formula	space group	case	experiment	theory	remark	result
Cu8Sn	I4/mmm	-	-	TM	-	E_form -0.01 eV atom⁻¹
Ca₃STe₂	P-3m1	-	-	DFT (LDA)	-	Debye temperature from elastic wave velocities 310.1 K
intermetallic Ba₂MgBi₂	Cmc2₁	uniaxial strain ε = -2.4% along [010]	-	PET-OMat-S (machine-learned potential)	-	V/N 41.1 Å^3/atom
C10H14O4Pt	P-1	-	-	optB88-vdW	doubtful	hole eff. mass (directional harmonic avg.) 2.244 m_e
C4HN5	P21/c	+2.4% biaxial strain in the (010) plane, other dimensions held	-	DD-r2SCANH	-	theoretical smallest valence-to-conduction band gap at the same k-point 7.162 eV
tetragonal CaTiO₃	I4/mcm	uniaxial strain ε = +2.4% along [100]	unstrained CaTiO3 (I4/mcm): volume = 11.76 Å³/atom (298 K, diffraction)	DFT-PBEsol	-	V/N 11.2 Å^3/atom
barium bismuth oxide (Ba₃BiO)	Pm-3m	(111)-plane biaxial strain: +2%	-	DFT-PBEsol	-	V/N 31.7 Å^3/atom
PbGeAs₂	I-42d	at 4 gigapascals	-	DFT-r2SCAN	-	V/N 24.2 Å^3/atom
Nb2TaMo	Fm-3m	-	-	DFT-HSE06	-	E_form -0.05 eV atom⁻¹
intermetallic VReFe₄	F-43m	(001)-plane biaxial strain: +1%	-	DFT-PBEsol	-	net spin moment 0.60 μB per atom
C₄H₉NO₂Te	P-1	-	-	r2SCAN+D3(BJ)	-	average electron effective mass 1.70 m_e
TaHfW2	Fm-3m	-	-	DFT-HSE06	-	theoretical E_gap 0.00 eV
lithium oxide (Li₂O)	Pnma	+1.5% uniaxial deformation along [001], cell otherwise fixed	-	r2SCAN-L	doubtful	hole eff. mass (directional harmonic avg.) 1.619 m_e
Mn₂Hf₂CSi₂	I4/mmm	ferromagnetic	-	DFT (LDA)	-	theoretical E_gap 0.00 eV
ZnGaAsS	R3m	+1.6% (0001) biaxial strain, out-of-plane dimension fixed	-	DFT-PBEsol	-	theoretical E_gap 0.79 eV
Mg6Rh2Pt	P-3m1	+2% biaxial strain in the (0001) plane	-	WC+SOC	-	electronic DOS in a window of about ±0.2 eV centered on the Fermi energy 0.308 states/eV per atom